Q: What does DFT-LDA give for In<sub>2</sub>BiSb (P-4m2)?
A: The shear modulus (Hill average) is 17.91 GPa, the Young's modulus (Hill average) is 47.18 GPa, the elastic constant C11 is 69.88 GPa, the elastic constant C12 is 24.79 GPa, the elastic constant C13 is 34.82 GPa and the elastic constant C33 is 58.94 GPa.

Task: estimate the EAM (force field) result for CoAg3Cu4 (P2/m).
Answer: shear modulus (Hill average) 30.80 GPa, Young's modulus (Hill average) 85.31 GPa, Poisson's ratio (Hill average) 0.385, longitudinal speed of sound in a polycrystal 4.192 km/s, transverse speed of sound in a polycrystal 1.813 km/s and elastic Debye temperature 252.4 K

Q: What does MACE-MPA-0 (machine-learned potential) give for Sr<sub>2</sub>AuSbO<sub>6</sub> (C2/m)?
A: The shear modulus (Hill average) is 36.04 GPa, the Young's modulus (Hill average) is 95.57 GPa, the Poisson's ratio (Hill average) is 0.326, the longitudinal speed of sound in a polycrystal is 4.598 km/s, the transverse speed of sound in a polycrystal is 2.337 km/s and the elastic Debye temperature is 317.3 K.

Q: What does DFT (PBEsol) give for Au<sub>2</sub>Se (Cmcm)?
A: The shear modulus (Hill average) is 12.38 GPa, the Young's modulus (Hill average) is 34.13 GPa, the Poisson's ratio (Hill average) is 0.379, the longitudinal speed of sound in a polycrystal is 2.316 km/s, the transverse speed of sound in a polycrystal is 1.023 km/s and the elastic Debye temperature is 122.5 K.

Q: What does PET-OMat-S (machine-learned potential) give for Cr<sub>3</sub>Se<sub>4</sub> (P-1) (remark: doubtful)?
A: The shear modulus (Hill average) is 31.73 GPa, the Young's modulus (Hill average) is 78.99 GPa, the Poisson's ratio (Hill average) is 0.244, the longitudinal speed of sound in a polycrystal is 4.102 km/s, the transverse speed of sound in a polycrystal is 2.385 km/s and the elastic Debye temperature is 289.9 K.

Task: estimate the PET-OMat-S (machine-learned potential) result for AgCu<sub>2</sub>Bi<sub>4</sub> (R-3m).
Answer: shear modulus (Hill average) 8.92 GPa, Young's modulus (Hill average) 25.40 GPa, elastic constant C11 71.68 GPa, elastic constant C12 52.56 GPa, elastic constant C13 50.90 GPa and elastic constant C33 58.34 GPa

Q: What does PET-OMat-S (machine-learned potential) give for Pb<sub>3</sub>Zn<sub>2</sub>Te<sub>5</sub> (R-3m)?
A: The shear modulus (Hill average) is 7.07 GPa, the Young's modulus (Hill average) is 20.06 GPa, the elastic constant C11 is 49.09 GPa, the elastic constant C12 is 39.26 GPa, the elastic constant C13 is 30.38 GPa and the elastic constant C33 is 68.06 GPa.

Q: What does DFT (PBEsol) give for PdPbF<sub>6</sub> (R-3m)?
A: The shear modulus (Hill average) is 18.12 GPa, the Young's modulus (Hill average) is 49.74 GPa, the elastic constant C11 is 73.88 GPa, the elastic constant C12 is 56.18 GPa and the elastic constant C13 is 48.84 GPa.

Q: What does PET-OMat-S (machine-learned potential) give for Ru<sub>2</sub>CuAl<sub>2</sub>Ga (I4/mmm)?
A: The shear modulus (Hill average) is 83.64 GPa, the Young's modulus (Hill average) is 213.2 GPa, the elastic constant C11 is 287.7 GPa, the elastic constant C12 is 89.14 GPa, the elastic constant C13 is 99.72 GPa and the elastic constant C33 is 267.9 GPa.

Task: estimate the PET-OMAD-S (machine-learned potential) result for YPd<sub>2</sub>In<sub>3</sub> (P6/mmm).
Answer: shear modulus (Hill average) 44.09 GPa, Young's modulus (Hill average) 115.1 GPa, elastic constant C11 141.9 GPa, elastic constant C12 67.94 GPa, elastic constant C13 71.84 GPa and elastic constant C33 189.2 GPa

Task: estimate the DFT (PBEsol) result for KBa<sub>2</sub>O<sub>6</sub>Br (Fm-3m).
Answer: shear modulus (Hill average) 38.95 GPa, Young's modulus (Hill average) 101.7 GPa, elastic constant C11 183.1 GPa, elastic constant C12 39.52 GPa and elastic constant C44 25.22 GPa

Task: estimate the EAM (force field) result for Co<sub>2</sub>Au<sub>6</sub>Ni (Fmmm).
Answer: shear modulus (Hill average) 40.22 GPa, Young's modulus (Hill average) 111.9 GPa, Poisson's ratio (Hill average) 0.391, longitudinal speed of sound in a polycrystal 3.662 km/s, transverse speed of sound in a polycrystal 1.552 km/s and elastic Debye temperature 211.8 K

Q: What does DFT (PBEsol) give for NaMgSbI<sub>6</sub> (P312)?
A: The shear modulus (Hill average) is 6.45 GPa, the Young's modulus (Hill average) is 16.97 GPa, the elastic constant C11 is 29.77 GPa, the elastic constant C12 is 14.00 GPa and the elastic constant C13 is 9.16 GPa.

Task: estimate the SevenNet-0 (machine-learned potential) result for NiIrSn8 (C222).
Answer: shear modulus (Hill average) 12.13 GPa, Young's modulus (Hill average) 34.12 GPa, Poisson's ratio (Hill average) 0.406, longitudinal speed of sound in a polycrystal 3.017 km/s, transverse speed of sound in a polycrystal 1.199 km/s and elastic Debye temperature 140.9 K

Task: estimate the DFT (PBEsol) result for CoCu<sub>6</sub>Al<sub>7</sub> (P2/m) (remark: doubtful).
Answer: shear modulus (Hill average) 50.54 GPa, Young's modulus (Hill average) 135.3 GPa, Poisson's ratio (Hill average) 0.338, longitudinal speed of sound in a polycrystal 5.910 km/s, transverse speed of sound in a polycrystal 2.923 km/s and elastic Debye temperature 419.6 K

Q: What does DFT (PBEsol) give for sodium hexafluorostannate(IV) (Na<sub>2</sub>SnF<sub>6</sub>) (P-31m)?
A: The shear modulus (Hill average) is 22.84 GPa, the Young's modulus (Hill average) is 58.41 GPa, the elastic constant C11 is 66.50 GPa, the elastic constant C12 is 26.33 GPa and the elastic constant C13 is 35.80 GPa.

Task: estimate the PET-OMat-S (machine-learned potential) result for Ag<sub>12</sub>In<sub>3</sub>Sn (P4/mmm).
Answer: shear modulus (Hill average) 12.58 GPa, Young's modulus (Hill average) 35.73 GPa, elastic constant C11 79.25 GPa, elastic constant C12 72.35 GPa, elastic constant C13 73.04 GPa and elastic constant C33 79.65 GPa

Q: What does rigid-ion Morse (force field) give for magnesium ferrite (MgFe<sub>2</sub>O<sub>4</sub>) (Imma)?
A: The shear modulus (Hill average) is 63.18 GPa, the Young's modulus (Hill average) is 170.9 GPa, the Poisson's ratio (Hill average) is 0.352, the longitudinal speed of sound in a polycrystal is 7.661 km/s, the transverse speed of sound in a polycrystal is 3.657 km/s and the elastic Debye temperature is 567.6 K.
When MgFe2O4 (alloy, Fd-3m) is measured, the shear modulus is 80.1 GPa (ultrasonics at 300 MPa).

Task: estimate the PET-OMat-S (machine-learned potential) result for Ti<sub>3</sub>Co<sub>4</sub>Cu (R-3m).
Answer: shear modulus (Hill average) 44.15 GPa, Young's modulus (Hill average) 121.9 GPa, elastic constant C11 265.5 GPa, elastic constant C12 135.6 GPa, elastic constant C13 112.5 GPa and elastic constant C33 278.0 GPa

Q: What does MACE-MPA-0 (machine-learned potential) give for Sc<sub>3</sub>Pt<sub>2</sub>Ag (P4/mmm)?
A: The shear modulus (Hill average) is 37.08 GPa, the Young's modulus (Hill average) is 99.21 GPa, the elastic constant C11 is 134.9 GPa, the elastic constant C12 is 88.37 GPa, the elastic constant C13 is 83.21 GPa and the elastic constant C33 is 137.1 GPa.

Q: What does MACE-MPA-0 (machine-learned potential) give for Ti2Ni3Cu3 (R32)?
A: The shear modulus (Hill average) is 45.78 GPa, the Young's modulus (Hill average) is 125.4 GPa, the elastic constant C11 is 205.2 GPa, the elastic constant C12 is 119.0 GPa, the elastic constant C13 is 140.4 GPa and the elastic constant C33 is 244.0 GPa.

Q: What does DFT (PBEsol) give for Li<sub>2</sub>SiSe<sub>3</sub> (Cc)?
A: The shear modulus (Hill average) is 11.50 GPa, the Young's modulus (Hill average) is 30.63 GPa, the Poisson's ratio (Hill average) is 0.332, the longitudinal speed of sound in a polycrystal is 3.649 km/s and the transverse speed of sound in a polycrystal is 1.830 km/s.

Task: estimate the MACE-MPA-0 (machine-learned potential) result for WRu4 (I4/m) (on the lattice of WAl4).
Answer: shear modulus (Hill average) 118.6 GPa, Young's modulus (Hill average) 312.9 GPa, elastic constant C11 413.4 GPa, elastic constant C12 133.3 GPa, elastic constant C13 306.3 GPa and elastic constant C33 484.7 GPa

Q: What does MACE-MPA-0 (machine-learned potential) give for Pb<sub>4</sub>STe<sub>3</sub> (R3m)?
A: The shear modulus (Hill average) is 14.55 GPa, the Young's modulus (Hill average) is 36.73 GPa, the elastic constant C11 is 45.94 GPa, the elastic constant C12 is 14.71 GPa, the elastic constant C13 is 19.09 GPa and the elastic constant C33 is 34.44 GPa.

Task: estimate the MACE-MPA-0 (machine-learned potential) result for MnCu<sub>14</sub>Sn (P4/mmm).
Answer: shear modulus (Hill average) 40.54 GPa, Young's modulus (Hill average) 109.5 GPa, elastic constant C11 191.6 GPa, elastic constant C12 69.68 GPa, elastic constant C13 112.1 GPa and elastic constant C33 134.5 GPa

Task: estimate the PET-OMat-S (machine-learned potential) result for TaVPt4Ni2 (C222).
Answer: shear modulus (Hill average) 92.09 GPa, Young's modulus (Hill average) 244.6 GPa, Poisson's ratio (Hill average) 0.328, longitudinal speed of sound in a polycrystal 4.692 km/s, transverse speed of sound in a polycrystal 2.374 km/s and elastic Debye temperature 326.1 K

Task: estimate the DFT (PBEsol) result for Fr<sub>2</sub>TiH<sub>6</sub> (P-3m1) (with the lattice vectors of Fr<sub>2</sub>HfH<sub>6</sub>).
Answer: shear modulus (Hill average) 7.58 GPa, Young's modulus (Hill average) 18.45 GPa, elastic constant C11 27.77 GPa, elastic constant C12 9.08 GPa and elastic constant C13 5.31 GPa

Task: estimate the PET-OMat-S (machine-learned potential) result for Hf<sub>3</sub>PdCoPtAl<sub>3</sub> (P-6).
Answer: shear modulus (Hill average) 54.55 GPa, Young's modulus (Hill average) 145.0 GPa, elastic constant C11 211.9 GPa, elastic constant C12 88.95 GPa, elastic constant C13 127.8 GPa and elastic constant C33 161.3 GPa

Task: estimate the DFT (r2SCAN) result for Sr3PbCu2O6 (P-1) (P-1 order with 44% unlike pairs).
Answer: shear modulus (Hill average) 51.15 GPa, Young's modulus (Hill average) 132.4 GPa, highest zone-centre vibration of the computed cell 514.6 cm⁻¹, energy relative to the C2 order 9.920 meV/atom, Poisson's ratio (Hill average) 0.294 and longitudinal speed of sound in a polycrystal 5.173 km/s

Q: What does PET-OMat-S (machine-learned potential) give for Ir<sub>2</sub>Co<sub>8</sub>CuNi (C2)?
A: The shear modulus (Hill average) is 90.86 GPa, the Young's modulus (Hill average) is 229.9 GPa, the Poisson's ratio (Hill average) is 0.265, the longitudinal speed of sound in a polycrystal is 4.952 km/s, the transverse speed of sound in a polycrystal is 2.799 km/s and the elastic Debye temperature is 408.6 K.

Task: estimate the MACE-MPA-0 (machine-learned potential) result for Y<sub>2</sub>Bi<sub>4</sub>O<sub>9</sub> (C2/m).
Answer: shear modulus (Hill average) 24.75 GPa, Young's modulus (Hill average) 67.65 GPa, Poisson's ratio (Hill average) 0.367, longitudinal speed of sound in a polycrystal 3.869 km/s, transverse speed of sound in a polycrystal 1.775 km/s and elastic Debye temperature 234.8 K

Q: What does MACE-MPA-0 (machine-learned potential) give for InAl<sub>4</sub>P<sub>4</sub>As (I-4) (with the lattice vectors of GaAl<sub>4</sub>P<sub>4</sub>As)?
A: The shear modulus (Hill average) is 39.16 GPa, the Young's modulus (Hill average) is 104.7 GPa, the elastic constant C11 is 149.0 GPa, the elastic constant C12 is 79.14 GPa, the elastic constant C13 is 92.36 GPa and the elastic constant C33 is 138.2 GPa.